[r2SCAN+D4] zirconium trichloride (ZrCl₃) (C2/m): volume = 26.1 Å³/atom
[r2SCAN+rVV10] TlTi2O4 (Immm): volume = 14.3 Å³/atom
[r2SCAN meta-GGA] Th₂Ag (I4/mmm): volume = 28.9 Å³/atom; vs observed: Th2Ag (I4/mcm): volume = 28.06 Å³/atom (diffraction)
[r2SCAN meta-GGA] BaHgPb (P6₃/mmc): volume = 35.6 Å³/atom
[r2SCAN meta-GGA] K2ZnI4 (P21): volume = 42.0 Å³/atom
[r2SCAN meta-GGA] K₂CoCuH₆ (Fm3̄m): volume = 10.1 Å³/atom
[r2SCAN meta-GGA] Ca2PdH4 (I4/mmm): volume = 12.3 Å³/atom
[r2SCAN meta-GGA] Ca₃Pt₄In₄ (I4̄3m): volume = 24.3 Å³/atom
[DFT (PBEsol)] BaZnGe3 (I-4m2): volume = 22.5 Å³/atom
[r2SCAN meta-GGA] tungsten oxytribromide (WOBr₃) (C2/m): volume = 27.0 Å³/atom
[r2SCAN+rVV10] BaPdSbF (P4/nmm): volume = 23.1 Å³/atom
[r2SCAN meta-GGA] Ca₅MgTi₆O₁₈ (Pmc2₁): volume = 11.0 Å³/atom
[r2SCAN+rVV10] Na2BeI4 (Fd-3m): volume = 32.4 Å³/atom
[r2SCAN+rVV10] KSnH₃ (Cm): volume = 20.0 Å³/atom
[r2SCAN meta-GGA] LuMo₆Se₈ Chevrel phase: volume = 20.4 Å³/atom
[r2SCAN meta-GGA] ScRh₂In (P4/mmm): volume = 16.4 Å³/atom
[r2SCAN meta-GGA] Li₇Cu₂Nb₃S₁₂ (P4̄2m): volume = 26.1 Å³/atom
[r2SCAN meta-GGA] HoMgAu (P6̄2m): volume = 22.1 Å³/atom
[r2SCAN meta-GGA] CsNaPb₂Te₃ (R3m): volume = 38.3 Å³/atom
[r2SCAN meta-GGA] KCuSe (P6₃/mmc): volume = 24.1 Å³/atom; vs observed: volume = 24.06 Å³/atom (diffraction)
[r2SCAN meta-GGA] Th₃ZrO₈ (I4̄2m): volume = 14.2 Å³/atom
[r2SCAN+rVV10] BaIn₂Br₄ (C2): volume = 33.3 Å³/atom
[r2SCAN+rVV10] K₂MgH₄ (I4/mmm): volume = 15.3 Å³/atom; vs observed: volume = 15.82 Å³/atom (diffraction)
[r2SCAN meta-GGA] MgOs2Si2 (I4/mmm): volume = 15.9 Å³/atom
[r2SCAN meta-GGA] Ag6GaO2 (P-3m1), no spin: volume = 14.6 Å³/atom
[r2SCAN+rVV10] silver astatide (AgAt) (Fm3̄m): volume = 30.1 Å³/atom
[r2SCAN meta-GGA] ordered Sr₀.₅Ca₀.₅PdH₂ (P4mm): volume = 13.2 Å³/atom
[r2SCAN+rVV10] lanthanum oxyselenide (La₂O₂Se) (P3̄m1): volume = 20.6 Å³/atom; vs observed: volume = 20.44 Å³/atom (diffraction)
[r2SCAN+rVV10] bismuth selenobromide (BiSeBr) (Pnma): volume = 30.3 Å³/atom
[r2SCAN meta-GGA] Cs₂ZrSCl₄ (P4mm): volume = 35.2 Å³/atom
[r2SCAN+rVV10] CaBiI (P4/nmm): volume = 32.2 Å³/atom
[r2SCAN meta-GGA] AgS2 (Pnnm): volume = 20.1 Å³/atom